DFT results

Crystal, Space group, Case, Theory, Volume [A^3/atom], lab value
ZrNiSi2, Pmn21, -0.75% biaxial strain in the (100) plane, SevenNet-0 (machine-learned potential), 14.3, -
In3PAsSb, "P3m1, trigonal", -, PBE+D3, 30.3, -
SnSi5C6, "Cm, monoclinic", -, GGA-PBEsol, 11.2, -
AgIn2Au, "Cmmm, orthorhombic", -, PET-OMat-S (machine-learned potential), 22.0, -
HgMg4Te5, "I-4, tetragonal", -, r²SCAN, 34.1, -
NbN, "Fm-3m, cubic", 3 GPa, GGA-PBE, 10.9, NbN (Fm-3m) at ambient pressure: volume 10.50 Å³/atom (diffraction)
MgAlSe2I, "P2/m, monoclinic", -, PBE+D3(BJ), 26.7, -
Pb2HfTaO6, P4/mmm, -, MACE-MPA-0 (machine-learned potential), 14.0, -
rutile TiO2, P42/mnm, -, rev-vdW-DF2, 10.5, volume 10.41 Å³/atom (diffraction)
Pb2NCl, "R-3m, rhombohedral", -, optB88-vdW, 22.8, -
cubic SrSnO3, -, -, GGA-PBE, 13.8, SrSnO3 (Pnma): volume 13.13 Å³/atom (diffraction)
CdMn2Te3, P3m1, -, GGA-PBE, 25.5, -